According to HSE06, a Cd-for-Au substitution in Au₃TaSe₄ (P4̄3m) (1 in 12) has a calculated maximum bandgap in the neighbourhood of the Fermi energy of 0.982 eV and a calculated highest occupied to lowest unoccupied eigenvalue gap of 0.000 eV.
At the MS-B86bl level, ordered Cd₀.₅Hg₀.₁₂₅Zn₀.₃₇₅Se (Cm) shows a calculated maximum bandgap in the neighbourhood of the Fermi energy of 0.649 eV and a calculated highest occupied to lowest unoccupied eigenvalue gap of 0.649 eV.
At the HSE06 level, a Sn-for-Te substitution in chalcopyrite silver gallium telluride (1 in 16) shows a calculated maximum bandgap in the neighbourhood of the Fermi energy of 0.507 eV and a calculated highest occupied to lowest unoccupied eigenvalue gap of 0.507 eV. Measurements on undoped AgGaTe2 (chalcopyrite, I-42d) find a band gap of 1.31 eV (300 K, direct).
According to HSE06, a Ga-for-Zn substitution in Sr₂ZnSb₂ (Cmc2₁) (1 in 6) has a calculated maximum bandgap in the neighbourhood of the Fermi energy of 0.682 eV and a calculated highest occupied to lowest unoccupied eigenvalue gap of 0.000 eV.
According to r2SCAN+D3(BJ), neutral I on the Cl site in Rb₄AuI₂Cl (P2/m) (32-atom cell) has a calculated maximum bandgap in the neighbourhood of the Fermi energy of 3.731 eV and a calculated highest occupied to lowest unoccupied eigenvalue gap of 3.731 eV.
According to HSE06, Te substituting for Cd in wurtzite CdSe (P63mc) (1 in 18) has a calculated maximum bandgap in the neighbourhood of the Fermi energy of 1.028 eV and a calculated highest occupied to lowest unoccupied eigenvalue gap of 1.028 eV. When undoped CdSe (P63mc) is measured, the band gap is 1.7 eV (300 K).
At the r2SCANh level, a neutral Cd vacancy in cubic CsCdCl3 (Pm-3m) (40-atom cell) (remark: doubtful: the k-mesh, or the interpolation on it, may be too coarse) shows a calculated maximum bandgap in the neighbourhood of the Fermi energy of 3.331 eV, a net spin magnetization integrated over the cell of 2 Bohr magnetons and a maximum spin magnetic moment on a single atom of 0.158 Bohr magnetons. When undoped CsCdCl3 (P63/mmc) is measured, the optical gap is 4.75 eV (optical absorption).
According to MS-PBEl, a neutral Si-on-Ge antisite (site 1 of 2) in GeSi7 (R3m) (48-atom cell) has a calculated maximum bandgap in the neighbourhood of the Fermi energy of 0.921 eV and a calculated highest occupied to lowest unoccupied eigenvalue gap of 0.921 eV.